DFT results

MoFe3Si2 (P4/mmm), +0.8% uniaxial strain along [001] by HSE (remark: without LO-TO splitting) -> ω<sub>max</sub>(Γ) 474 1/cm
orthorhombic barium hexafluorozirconate (Cmme) by SCAN+rVV10 -> calculated minimum direct band gap 7.080 eV
tetragonal As1 B5 N4 (I-4) by PET-OMAD-S (machine-learned potential) -> G<sub>VRH</sub> 264.5 GPa, VRH Young's modulus 609.5 GPa, C<sub>11</sub> 596.2 GPa, C<sub>12</sub> 133.3 GPa, C<sub>13</sub> 145.0 GPa, C<sub>33</sub> 589.4 GPa
monoclinic Al1 Cd1 Ga1 Se2 Te2 (C2) by DFT-LDA -> conduction-band effective mass 0.14 mₑ
hexagonal Ge1 Ru1 (P6/mmm) by r2SCAN+rVV10 -> electronic density of states near the Fermi level (within about 0.2 eV) 1.084 states/eV per atom
rhombohedral Mo1 O12 Tl6 (R-3) by r²SCAN -> volume per atom 13.6 Å³ per atom
Hg3ZnS2Se2 (Cmm2) by Stillinger-Weber (force field) -> bulk modulus B 64 GPa
rhombohedral strontium titanate (R-3), biaxial ε<sub>∥</sub> = -1.5%, (10-10) plane by vdW-DF-cx -> ΔE vs. the undeformed cell 3.844 meV atom⁻¹, direction-averaged in-plane stress σ<sub>ip</sub> (positive for tension) -3.143 GPa
triclinic Cd1 Mg2 Se4 Te2 Zn3 (P1) by r2SCAN+D3(BJ) -> calculated minimum direct band gap 1.915 eV
tetragonal In5 N1 P4 (I-4) by GFN1-xTB (tight binding) (remark: without LO-TO splitting) -> ω<sub>max</sub>(Γ) 393 1/cm
tetragonal B1 Ca3 N3 (P4/mmm) by r²SCAN -> volume per atom 14.6 Å³ per atom [experiment: volume = 14.78 Å³/atom (diffraction)]
Ti3Ru4Ta (Pmmm) by HSE -> calculated E<sub>gap</sub> 0.00 eV
orthorhombic molybdenum trisulfide (Imma) by PBEsol+DMFT -> highest long-lived on-site d-electron moment in the paramagnetic (PM) phase 0.362 μ_B, largest unscreened (instantaneous) d-shell local moment 1.805 μ_B, mass enhancement m*/m 1.250
tetragonal Nb3 Zr4 (I4/mmm) by r²SCAN -> minimum optical phonon frequency ω<sub>min</sub> at the Γ point (imaginary modes negative) 49.59 1/cm
hexagonal As1 Au1 Ba1 (P-6m2) by GGA-PBEsol -> minimum optical phonon frequency ω<sub>min</sub> at the Γ point (imaginary modes negative) 66.02 1/cm
AuAlSe2 (I-42d) by evGW@r2SCAN -> calculated minimum direct band gap 1.250 eV
orthorhombic As2 Au3 Cu3 (Fmmm) by optB88-vdW -> ω<sub>max</sub>(Γ) of the simulation cell 336.2 1/cm
monoclinic K1 Rb3 Se4 Zn2 (Cm) by r2SCAN+D3(BJ) -> E<sub>form</sub> -1.23 eV atom⁻¹
monoclinic Cd1 Hg2 In3 O3 Sb3 (Cm) by HSE -> calculated E<sub>gap</sub> 0.74 eV
K2Mg2Si2O7 (P-31m) by HSE -> calculated minimum direct band gap 7.017 eV
Pb2SnSe2Te (Immm) by r²SCAN -> volume per atom 30.4 Å³ per atom
tetragonal Nb1 O4 P1 (I4<sub>1</sub>/a) by r2SCAN+rVV10 -> E<sub>form</sub> -2.23 eV atom⁻¹
orthorhombic Co1 Ir2 Ru2 (Immm) by HSE -> electronic density of states near the Fermi level (within about 0.2 eV) 0.641 states/eV per atom, spin polarisation in the vicinity of the Fermi level 18.31 %, highest spin magnetic moment among all atomic sites 2.181 μ_B
CsOsF6 (R-3m), +2.4% shear strain between [1-100] and [11-20] by HSE (remark: without LO-TO splitting) -> ω<sub>max</sub>(Γ) 693 1/cm
cubic Cs1 Ga1 H4 (F-43m) by SCAN0 -> calculated E<sub>gap</sub> 6.70 eV
rhombohedral Cu1 Ge1 P1 S1 (R3m) by HSE -> C<sub>33</sub> 172.4 GPa, C<sub>44</sub> 42.41 GPa, Hill-averaged Poisson ratio 0.266, longitudinal wave velocity of the polycrystalline aggregate 5.775 km s⁻¹, transverse sound velocity v<sub>t</sub> of the polycrystalline aggregate 3.259 km s⁻¹, Debye temperature from elastic constants 405.0 K
rhombohedral Al1 Ba1 Cu2 (R-3m), +1.5% [0001] uniaxial strain by r2SCAN+D3(BJ) -> electronic density of states near the Fermi level (within about 0.2 eV) 0.471 states/eV per atom, mean Fermi speed 6.159 10⁵ m/s
SnPbSeTe (Pmm2) by HSE -> calculated E<sub>gap</sub> 0.64 eV
tetragonal Cr1 Fe2 N1 Sc1 (P4/mmm) by optB88-vdW -> net magnetization 0.26 Bohr magnetons per atom
orthorhombic lead chloride, at 2 gigapascals by PET-OMAD-S (machine-learned potential) (remark: without LO-TO splitting) -> ω<sub>max</sub>(Γ) 225 1/cm
MgAcGeBr (R-3m), at 1.5 GPa by MACE-MPA-0+D3(BJ) (machine-learned potential) (remark: without LO-TO splitting) -> ω<sub>max</sub>(Γ) 268 1/cm
InPO4 (I41/amd) by r²SCAN -> conduction-band effective mass 0.36 mₑ